{"compound": "AgBiI4", "space_group": "Imma", "system": "+4.5% shear strain between [100] and [001]", "method": "r²SCAN", "calculated band gap [eV]": 1.27, "measured": "unstrained AgBiI4 (rudorffite, hexagonal setting, R-3m): band gap = 1.72 eV (powder, UV-vis diffuse reflectance)"}